Simulation summary

According to HSE06, a neutral Nb-on-Zr antisite in ZrNb4VN6 in R3 (48-atom cell, from the pure elements) (remark: doubtful: it includes the strain energy of another functional's geometry) has a defect formation energy of 1.02 eV.

At the PBEsol+D3(BJ) level, Cs3ClBr2 (10-10) in #164 (13.0 Å slab) shows an ionization energy of 4.55 eV.

At the HSE06 level, Ni substituting for Fe in Fe2TiO5 in C2/c (1 in 8) shows a lattice parameter a of 10.05 Å, a b of 5.014 Å, a cell parameter along the c axis of 7.067 Å, a ⟨dNN⟩ (dopant site, 6-fold coordination) of 2.068 Å and a relative change in mean atomic volume of -0.302 %.

According to r2SCAN, the (100) surface of Zr2Co2Al in P4/mbm (13.7 Å film) has a calculated band gap Eg of 0.00 eV.

According to r2SCAN, Ga5N3SeS2 in #25 has a mass density of 5.185 g cm⁻³, an average nearest-neighbor distance of 2.067 Å, a lattice parameter a of 3.385 Å, a b of 10.54 Å, a cell parameter along the c axis of 4.789 Å and an average distance from Se to its 2 nearest neighbors of 2.355 Å.

According to HISS, the point defect O_i⁰ in Pd6Cu2Ge in #189 (calculated in a cell of 27 atoms) has an average DOS within approximately ±0.4 eV of the Fermi level of 0.288 states/eV per atom.

According to PET-OMat-S (machine-learned potential), ScHfIrPd in #216 has a VRH shear modulus G of 40.19 GPa, a Hill Young's modulus EH of 111.1 GPa, an elastic modulus C11 of 184.6 GPa, an elastic modulus C12 of 143.6 GPa, an elastic modulus C44 of 62.92 GPa and a ν_VRH of 0.382.

According to PBEsol+DMFT, CaF2-type nickel disilicide has a calculated band gap Eg of 0.00 eV.

At the PBEsol level, Zr5NbFe3Zn3 in #35 shows a magnetic moment per atom of 0.14 μB/atom.

At the HSE06 level, Sr2Ag5Al3 in #21 shows an average DOS within approximately ±0.4 eV of the Fermi level of 0.278 states/eV per atom.

According to HSE06, CaNi4Sn6 (001) in #121 (14.0 Å slab) has an E_vac − EF of 4.45 eV.

According to DD-RSH-CAM, Zn7S4Se3 in #146 has a calculated maximum gap around the Fermi energy of 3.409 eV and a calculated HOMO-LUMO gap of 3.409 eV.

At the vdW-DF-cx level, the point defect Pd_Co in FeCo2Pt in #123 (sublattice concentration 1/16) shows an average DOS within approximately ±0.4 eV of the Fermi level of 1.054 states/eV per atom, a spin polarization P close to the Fermi level of -35.31 %, a net spin magnetization integrated over the cell of 49.24 μB and a highest spin moment of any atom of 2.820 μB.

At the HSE06 level, the (101) surface of ScZr4Cu in P4/mmm (12.3 Å film) (remark: doubtful: it includes the strain energy of another functional's geometry) shows a specific surface energy of 1.74 J m-2.

At the r2SCAN+SOC level, WPd3Cu2 (110) in #123 (3.9 Å slab) shows an average DOS within approximately ±0.2 eV of the Fermi level of 0.654 states/eV per atom.

According to r2SCAN+SOC, the (001) surface of CaIrGa4 in Pmma (13.8 Å film) has an average DOS within approximately ±0.2 eV of the Fermi level of 0.391 states/eV per atom.

According to PBEsol, CaMgP (100) in #139 (10.2 Å slab) has a specific surface energy of 1.05 J m-2.

According to r2SCAN+D3(BJ), the point defect I_i⁰ in hafnium(III) iodide (HfI3) in #162 (calculated in a cell of 24 atoms) has a largest displacement of a host atom of 1.070 Å.

According to HSE06, the point defect Vac_Si⁰ (next to 8 Mo, 1 Nb and 1 V) in NbVMo8Si6 in #5 (vs. pure elements, 32 atoms/cell) (remark: doubtful: it includes the strain energy of another functional's geometry) has a defect formation energy of 3.54 eV.

According to r2SCAN+D4, tricopper silicide (Cu3Si) in #194 has a mean atomic volume of 11.5 Å³/atom.

At the HISS level, the point defect Ru_Pd in B20 PdAl (sublattice concentration 1/16) shows an average DOS within approximately ±0.4 eV of the Fermi level of 0.286 states/eV per atom.

At the r2SCAN level, caesium zirconium chloride (Cs2ZrCl6) in #225 shows a lattice parameter a of 10.48 Å. In experiments on Cs2ZrCl6 (Fm-3m), a = 10.407 Å (295 K, XRD).

According to r2SCAN+rVV10, the point defect V_Mg⁰ (13-fold site) in Mg6YAg4 in #187 (vs. pure elements, 33 atoms/cell) (remark: doubtful: it includes the strain energy of another functional's geometry) has a defect formation energy of 1.38 eV.

According to PET-OMat-S+D3(BJ) (machine-learned potential), the point defect V_Al⁰ in AlB6N7 in #5 (vs. pure elements, 56 atoms/cell) has a defect formation energy of 6.95 eV.

At the r2SCAN level, a (100)-oriented surface of barium copper sulfide fluoride (BaCuSF) in #129 (8.1 Å slab) shows an ionization energy of 3.58 eV.

At the PBEsol level, ZrMnPt2 in #123 shows an average DOS within approximately ±0.4 eV of the Fermi level of 0.594 states/eV per atom, a spin polarization P close to the Fermi level of -64.98 % and a highest spin moment of any atom of 3.029 μB.

According to r2SCAN, the point defect Al_Ga (4-fold site) in MgZnGa4O8 in #160 (sublattice concentration 1/16) has a calculated maximum gap around the Fermi energy of 2.958 eV and a calculated HOMO-LUMO gap of 2.958 eV. Measurements on undoped MgZnGa4O8 (alloy, Fd-3m) find a band gap of 4.75 eV (optical absorption).

According to rev-vdW-DF2, NiAs-type cobaltous sulfide (10-10) in #194 (14.3 Å slab) has an average DOS within approximately ±0.2 eV of the Fermi level of 0.853 states/eV per atom.

At the r2SCAN+rVV10 level, Nb9Pd25Ge2 in #71 (intermediate pair configuration) shows an average DOS within approximately ±0.4 eV of the Fermi level of 0.483 states/eV per atom and a pair binding energy (negative = bound) of 0.084 eV.

At the r2SCAN level, the point defect Cl_C in Mn3SnC in #221 (sublattice concentration 1/7) shows an average DOS within approximately ±0.4 eV of the Fermi level of 0.633 states/eV per atom, a spin polarization P close to the Fermi level of -45.24 %, a net spin magnetization integrated over the cell of 76.67 μB and a highest spin moment of any atom of 3.522 μB.

At the r2SCAN level, the point defect Ti_Ir⁰ in TiIrO4 in #31 (vs. pure elements, 48 atoms/cell) (remark: doubtful) shows a defect formation energy of -7.09 eV.

According to r2SCAN+rVV10, CoNi4 (001) in #87 (5.2 Å slab) has a specific surface energy of 2.87 J m-2.